Compound	Symmetry	System	Method	Remark	Maximum site-projected spin moment [μB]	expt.
NaCuZr2F11	P-1	-	r²SCAN	-	0.813	-
BaCe2S5Zn	I4/mcm, #140	-	N12	-	1.007	-
AlMnSi	Pnma, #62	(010) slab, film thickness 9.1 Å	LDA	-	3.324	-
NiWO4 (nickel tungstate)	P2/c, #13	-	AM05+U	not the ground state	1.793	ordered moment 2.25 μB (for Ni, by neutron diffraction, on a single crystal)